DFT results

PET-OMat-S (machine-learned potential) predicts that HfWO4 (I-4m2) (remark: doubtful: it relaxed to a cell whose proportions differ from the given one's by over 8%; without LO-TO splitting) has a highest zone-center phonon of 597 cm⁻¹.

SevenNet-l3i5 (machine-learned potential) predicts that ZrTaSe₂Te₂ (P2/m) (remark: doubtful: it relaxed to a cell whose proportions differ from the given one's by over 8%; without LO-TO splitting) has a highest zone-center phonon of 214 cm⁻¹.

As measured, unstrained ZnO (P63mc) has a highest zone-centre phonon of 551.7 cm⁻¹ (single crystal, 10 K, inelastic neutron scattering). DFT (PBE) predicts that ZnO (under biaxial strain of -2.4% in the (0001) plane) (remark: without LO-TO splitting) has a highest zone-center phonon of 566 cm⁻¹.

SevenNet-l3i5 (machine-learned potential) predicts that RuCuAl₄ (Cmmm) (remark: without LO-TO splitting) has a highest zone-center phonon of 415 cm⁻¹.

DFT (PBEsol) gives CdHgZnSe₃ (P3m1) (remark: without LO-TO splitting) a highest zone-center phonon of 216 cm⁻¹.

Experiment gives InN (F-43m) a highest zone-centre phonon of 457 cm⁻¹ (film, Raman scattering). DFT (PBE) predicts that InN (F-43m) (+2% uniaxial strain along [111]) (remark: without LO-TO splitting) has a highest zone-center phonon of 431 cm⁻¹.

In the lab, WSSe (Janus 2H-type monolayer, P3m1) shows a highest zone-centre phonon of 423 cm⁻¹ (monolayer, 10 K, Raman). r2SCAN+D3(BJ) predicts that 2H-WSSe (under biaxial strain of +1% in the (0001) plane) (remark: without LO-TO splitting) has a highest zone-center phonon of 419 cm⁻¹.

PET-OMat-S (machine-learned potential) gives ordered Sc₀.₅Al₀.₅N (P4/mmm) (+2% strain along the [100] axis, no transverse cell relaxation) (remark: without LO-TO splitting) a highest zone-center phonon of 621 cm⁻¹.

DFT (PBEsol) gives Li₃PS₄ (I4̄2m) (ε_[110] = +2%, uniaxial) (remark: without LO-TO splitting) a highest zone-center phonon of 528 cm⁻¹.

DFT (PBEsol) gives ordered AlP₀.₅As₀.₅ (Pmn2₁) (remark: without LO-TO splitting) a highest zone-center phonon of 426 cm⁻¹.

SevenNet-0 (machine-learned potential) gives cubic perovskite RbPbBr₃ (remark: without LO-TO splitting) a highest zone-center phonon of 85 cm⁻¹.

GFN1-xTB (tight binding) predicts that a nanosheet of ordered WSe₁.₅S₀.₅ (strained +2% along both in-plane axes) (remark: without LO-TO splitting) has a highest zone-center phonon of 392 cm⁻¹.